According to r²SCAN, pyrochlore cadmium pyroantimonate (2 1 1) (atoms: as cut) has a semilocal ionisation potential IP = E$_{vac}$ − E$_V$ of 5.78 eV and an electron affinity χ from a semilocal functional of 4.46 eV.
According to r²SCAN, the (1 0 0) facet of cubic PdSe$_2$ (palladium diselenide) (Pa$\bar{3}$) has a work function Φ of 4.99 eV. In the lab, PdSe2 (puckered pentagonal layered, Pbca) shows a work function of 4.88 eV (film, 20 layers, Kelvin probe force microscopy).
According to r²SCAN, hexagonal TiCuIn (P6$_3$/mmc) has a shear modulus μ of 56 GPa and an E-modulus of 143 GPa.
At the r²SCAN level, monoclinic Mg$_{15}$WSi$_{16}$O$_{48}$ (0 1 0) (Cm) shows a surface energy γ of 0.82 J m⁻².
According to r²SCAN+rVV10, monoclinic Ca$_3$Ga$_2$N$_4$ (1 0 1) (C2/c) (remark: about 1.2 eV less on a face of like energy) has an electron affinity χ from a semilocal functional of 0.69 eV and a semilocal ionisation potential IP = E$_{vac}$ − E$_V$ of 3.25 eV.
According to r²SCAN, trigonal Y$_8$ZnSc$_{18}$N$_{27}$ (20$\bar{2}$1) (P3m1) has a surface energy γ of 1.41 J m⁻².
According to r²SCAN, orthorhombic Sc$_2$ZrN$_2$ (Immm) has a magnetization M of 0.00 Bohr magnetons per atom.
At the r²SCAN+rVV10 level, orthorhombic Mg$_2$PN$_3$ (Cmc2$_1$) shows a shear modulus μ of 94 GPa and an E-modulus of 237 GPa.
At the r²SCAN level, orthorhombic YSn$_3$ (Cmcm) shows a shear modulus μ of 38 GPa and an E-modulus of 94 GPa.
At the GGA-PBEsol level, WC-type VN (P-6m2) shows a volume of 8.3 Å³/atom. In experiments on VN (Fm-3m), the volume is 8.82 Å³/atom (293 K, diffraction).
According to rev-vdW-DF2, cubic Ne$_{63}$Cl (Fm$\bar{3}$m) has a density ρ of 1.51 g/cm^3, a decomposition energy (negative if stable) of 26 meV/atom and a total density of states (TDOS) at E$_F$ of 0.24 per eV per atom.
At the r²SCAN level, the (001) surface of Mg2Si5N8 (Cc) (remark: may be polar) shows a surface energy γ of 2.51 J m⁻².
According to r²SCAN, tetragonal SrAu$_3$Ge (P4/nmm) has a density ρ of 11.27 g/cm^3, a decomposition energy (negative if stable) of -20 meV/atom, a crystal binding energy relative to isolated atoms of 3.74 eV/atom and a total density of states (TDOS) at E$_F$ of 0.43 per eV per atom.
According to r²SCAN+rVV10, orthorhombic In$_5$P$_3$Te$_3$ (P222$_1$) has a volume of 30.0 Å³/atom.
According to r²SCAN, the (100) surface of HfTa3Si2 (Fmm2) has a work function Φ of 4.52 eV.
At the r²SCAN+rVV10 level, monoclinic BaBiBS$_4$ (1 0 0) (C2/m) shows a valence band maximum below the vacuum level of 5.55 eV.
According to HSE, La2Pd2O5 (P42/m) has a calculated E$_g$^dir of 2.96 eV.
According to r²SCAN+rVV10, the (112) surface of Hf2Pt3 (I4/mmm) has a surface energy γ of 2.16 J m⁻².
At the r²SCAN level, alpha-ThSi2-type lanthanum digermanide (1 0 3) (I4$_1$/amd) shows a surface energy γ of 0.65 J m⁻².
According to r²SCAN, cubic Ta$_3$Zn$_3$N (Fd$\bar{3}$m) has a volume of 13.8 Å³/atom.
According to r²SCANh, tetragonal ordered Mg$_{0.875}$Zn$_{0.125}$Ga$_2$SiAs$_4$ (I$\bar{4}$2m) has a calculated E$_g$ of 1.72 eV.
According to r²SCAN, tetragonal Sc$_2$MgRh$_4$Ge$_3$ (1 1 2) (P$\bar{4}$m2) has a work function Φ of 4.23 eV.
At the r²SCANh level, monoclinic Ca$_7$SnGe$_{16}$O$_{40}$ (Cm) shows a calculated E$_g$ (with SOC) of 2.32 eV, a density ρ of 5.27 g/cm^3 and a decomposition energy (negative if stable) of 26 meV/atom.
At the HSE level, orthorhombic Ba$_3$GeO$_4$ (Pmn2$_1$) shows a calculated E$_g$ of 3.54 eV.